Simulation summary

When unstrained InN (wurtzite, P63mc) is measured, the density is 6.78 g/cm³. At the DFT (r2SCAN) level, B1 InN (-0.75% uniaxial strain along [001]) shows a density of 8.466 g/cm³, a mean distance to the nearest neighbour of 2.314 Å, a shortest distance from N to its first shell of neighbours of 2.314 Å, a longest distance from N to its first shell of neighbours of 2.337 Å and a mean transverse strain of 0.240 %.
According to DFT-PBEsol, Na6CSe in P-6m2 has a density of 2.116 g/cm³, a mean distance to the nearest neighbour of 2.661 Å, a lattice constant a of 4.869 Å, a lattice constant c of 8.751 Å and a mean distance from the Se site to its 11 nearest neighbours of 3.161 Å.
According to DFT-PBE, VTaO4 in P-4m2 has a density of 8.006 g/cm³, a mean distance to the nearest neighbour of 1.994 Å, a lattice constant a of 3.463 Å, a lattice constant c of 5.116 Å and a mean distance from the V site to its 4 nearest neighbours of 2.014 Å.
When ZnTe (F-43m) is measured, the density is 5.636 g/cm³ (300 K). According to DFT-PBE, ZnTe in P6_3/mmc has a density of 6.677 g/cm³, a mean distance to the nearest neighbour of 2.884 Å, a lattice constant a of 4.074 Å, a lattice constant c of 6.678 Å and a shortest distance from Zn to another atom of 2.884 Å.
According to DFT-PBE, Cu5AgSn2 in Pmm2 has a density of 8.883 g/cm³, a mean distance to the nearest neighbour of 2.675 Å, a lattice constant a of 4.369 Å, a lattice constant b of 5.847 Å, a lattice constant c of 4.851 Å and a mean distance from the Ag site to its 12 nearest neighbours of 2.872 Å.
At the DFT-PBEsol level, NbTiCN in P3m1 shows a density of 6.514 g/cm³, a mean distance to the nearest neighbour of 2.180 Å, a lattice constant a of 3.028 Å, a lattice constant c of 5.354 Å and a mean distance from the Ti site to its 6 nearest neighbours of 2.168 Å.
When Y2MgSe4 (Fd-3m) is measured, a = 11.571 Å (powder XRD). According to DFT-PBE, spinel Y2MgSe4 has a density of 4.317 g/cm³, a mean distance to the nearest neighbour of 2.692 Å, a lattice constant a of 11.68 Å and a mean distance from the Mg site to its 4 nearest neighbours of 2.622 Å.
According to DFT-PBEsol, Cd2Mg2S3Te in P3m1 has a density of 4.008 g/cm³, a mean distance to the nearest neighbour of 2.522 Å, a lattice constant a of 4.189 Å, a lattice constant c of 13.56 Å and a mean distance from the Mg site to its 4 nearest neighbours of 2.530 Å.